We ran PBE on SnSi3 (space group P-4m2) (+2.25% uniaxial strain along [110], other dimensions held) and found that its mean distance to the nearest neighbour is 2.473 Å, its shortest distance from Si to its first shell of neighbours is 2.432 Å and its longest distance from Si to its first shell of neighbours is 2.599 Å.
We ran PBEsol on ordered In0.8Ga0.2P (space group Imm2) (+3% [001] uniaxial strain, lateral dimensions fixed) and found that its mean electron effective mass is 0.04 m_e.
We ran AM05 on Cs2SnBr4Cl2 (space group I4/mmm) (remark: doubtful) and found that its hole mass (harmonic mean over directions) is 1.292 m_e.
We ran PET-OMat-S (machine-learned potential) on a 2D form of indium monosulfide (InS) (in-plane strain: -0.75%, biaxial) and found that its energy relative to the unstrained cell is 0.875 meV/atom and its mean in-plane stress, positive in tension is -0.569 N/m.
We ran LDA on TaVN2 (space group P-6m2) (in the TaNbN2 lattice) (remark: doubtful) and found that its density of states within about 0.2 eV of the Fermi level is 0.093 states/eV per atom.
When ordered In0.5Ga0.25Al0.25As (space group Cm) is calculated with PBE+D3 (remark: doubtful: the gap is so narrow that the bands may be crossed or inverted), the calculated smallest direct gap is 0.129 eV.
We ran PBEsol on PdPt2Ni (space group Pmmm) and found that its density of states within about 0.2 eV of the Fermi level is 1.644 states/eV per atom, its mean Fermi velocity is 2.604 10⁵ m/s, its spin polarisation near the Fermi level is -39.59 % and its largest spin moment on one atom is 0.829 μB.
When Cd4Ca4As3PCl4 (space group P-6m2) (-0.5% equibiaxial strain in (0001)) is calculated with PBE, the energy relative to the unstrained cell is 0.651 meV/atom and the mean in-plane stress, positive in tension is -0.565 GPa.
When BeCd4Zn3Te8 (space group Pm) (-1% equibiaxial strain in (100)) is calculated with PBE+D3(BJ), the calculated smallest direct gap is 1.363 eV.
When rubidium cadmium bromide (RbCdBr3) (space group Pm-3m) is calculated with PBEsol, the Poisson's ratio (Hill average) is 0.315, the longitudinal speed of sound in a polycrystal is 3.208 km/s, the transverse speed of sound in a polycrystal is 1.666 km/s and the elastic Debye temperature is 173.9 K.
Experimentally, In (I4/mmm) has a volume of 25.49 Å³/atom (diffraction). We ran r2SCAN on bcc indium and found that its volume is 26.6 Å³/atom.
Measurements on AlN (P63mc) find a formation enthalpy of -76.47 kcal/mol, or -1.658 eV/atom (single crystal, 298.15 K, direct nitridation calorimetry). We ran PET-MAD-S 1.6 (machine-learned potential) on AlN (space group P-6m2) (started as P-6m2) (remark: doubtful: it includes the strain energy of another functional's geometry) and found that its formation energy is -1.14 eV/atom.
We ran PBEsol on CsKAs2F12 (space group P-1) and found that its formation energy is -2.47 eV/atom.
In the lab, SiC (phase not stated) shows a shear modulus of 168 GPa (298 K). In the lab, SiC (α, P63mc) shows a Young's modulus of 483 GPa. When silicon carbide (SiC) (space group R-3m) is calculated with PBE, the shear modulus (Hill average) is 161.4 GPa, the Young's modulus (Hill average) is 377.7 GPa, the elastic constant C11 is 457.5 GPa, the elastic constant C12 is 72.85 GPa and the elastic constant C13 is 42.83 GPa.
When Mg6HgSn (space group P4/mmm) is calculated with PBE, the formation energy is -0.14 eV/atom.
We ran PBE on a 2D form of indium monoselenide (InSe) and found that its ionization energy is 5.95 eV.